Simulation summary

Within PET-MAD-S 1.6+D3(BJ) (machine-learned potential), a sheet of In2Te5 [Cmc21] (1 layer) is found to have a formation enthalpy of -0.2 eV atom⁻¹. Bi3SbS2Te4 [Cm] was studied in DFT (LDA), where its V/N equals 29 Å³ per atom. Within DFT (LDA), a Sn substitutional on Ga (Sn_Ga) in wurtzite GaN [P6_3mc] (substitution level 1/18) (remark: doubtful: it includes the strain energy of another functional's geometry) is found to have a ΔE_sub of 3.1 eV. Within MACE-MPA-0 (machine-learned potential), Pb2CaWO6 (lead calcium tungsten oxide) [I4/m] is found to have a V/N of 15 Å³ per atom. A freestanding sheet of Ge2SbBiS5 [P3m1] (2 ML) was studied in r2SCAN+rVV10 (remark: doubtful), where its IP equals 5.8 eV. Within GFN1-xTB (tight binding), a neutral Si vacancy (V_Si) (site 3 of 7) in GeSi7 [R3m] (32-site supercell) is found to have a computed energy gap between occupied and unoccupied states of 0.000 eV. A freestanding sheet of 2H beta-GaSe (3 ML) was studied in PBEsol+D3(BJ), where its cleavage energy equals 0.5 J m⁻². Within DFT (PBEsol), a (1 1 0) slab of Ru-Ni compound RuNi [P4/mmm] (thickness t = 7.3 Å) is found to have a surface energy σ of 2.9 J m⁻². CaMgGe4O10 [P1] was studied in MACE-MPA-0 (machine-learned potential), where its ΘD (elastic) equals 569.2 K. A neutral Mo vacancy (V_Mo) in Ba2CaMoO6 (barium calcium molybdenum oxide) [I4/m] (40-site supercell) was studied in DFT (PBE), where its cell spin magnetic moment equals 6 Bohr magnetons and its highest spin moment of any atom equals 0.888 Bohr magnetons. Within DFT (PBE), a (0001) slab of Pt-Ga compound Pt2Ga3 [P-3m1] (thickness t = 20.9 Å) is found to have an E_vac − EF of 4.4 eV. The (110) surface of Ti2ZrCN2 [I4mm] (6.6 Å film) was studied in DFT (PBEsol), where its E_vac − EF equals 3.0 eV. the (11-20) ZnSiPAs surface [R3m] (thickness t = 5.8 Å) was studied in DFT (PBE), where its electron affinity equals 4.9 eV. Within DFT (PBE), a (1 1 0) slab of zircon (ZrSiO4) (thickness t = 4.6 Å) (remark: doubtful: it includes the strain energy of another functional's geometry) is found to have a surface energy σ of 1.1 J m⁻². A Se substitutional on S (Se_S) (next to 3 Cd and 3 Zn) in MgCdZnS3 (magnesium cadmium zinc sulfide) [P3m1] (substitution level 1/12) was studied in DFT (PBEsol), where its ΔE_sub equals 0.3 eV. Within DFT (LDA), the (11-20) 3R-AgGaO2 surface (thickness t = 6.0 Å) is found to have an electron affinity of 5.0 eV. Within DFT (PBE), WC-type WN (remark: doubtful: it includes the strain energy of another functional's geometry) is found to have a formation enthalpy of -0.1 eV atom⁻¹. As measured, it has a formation enthalpy of -24.5 kJ/mol (δ, WC-type, 298 K). A freestanding sheet of HfTe5 (hafnium telluride) [Cmcm] (1 layer thick) was studied in PBE+D3(BJ) (remark: doubtful), where its cleavage energy equals 0.4 J m⁻². A Pb substitutional on Y (Pb_Y) in YSc2N3 (yttrium scandium nitride) [Pmmm] (substitution level 1/4) was studied in DFT (PBE) (remark: doubtful: it includes the strain energy of another functional's geometry), where its ΔE_sub equals 6.5 eV. B1 PbS was studied in PET-OMAD-S (machine-learned potential), where its longitudinal sound speed in the polycrystalline material equals 3.354 km/s, its transverse elastic wave velocity in the polycrystal equals 1.808 km/s and its ΘD (elastic) equals 203.5 K. As measured, it has a longitudinal speed of sound of 3460 m/s (NaCl type), a transverse speed of sound of 2.05 km/s (from the shear modulus and density) and a Debye temperature of 229 K (from elastic constants). Ge3SSeTe [Cm] was studied in MACE-MPA-0 (machine-learned potential), where its bulk modulus K equals 30 GPa. Within PBE+D3(BJ), a Si substitutional on Ga (Si_Ga) (site 7 of 8) in Ga8Se5S3 [P3m1] (substitution level 1/24) is found to have a unit cell dimension a of 3.712 Å, a c-axis length of 31.34 Å, a mean dopant–neighbour distance over the 4 closest atoms of 2.386 Å and a volumetric strain based on volume per atom of -0.700 %. Within DFT (PBE), NaMnO2 [P-1] is found to have a highest spin moment of any atom of 3.724 Bohr magnetons. As measured, it has an ordered moment of 2.92 μB (for Mn, neutron powder diffraction). the (1 0 0) LaSbTe surface [P4/nmm] (thickness t = 11.1 Å) was studied in DFT (PBEsol), where its E_vac − EF equals 4.2 eV.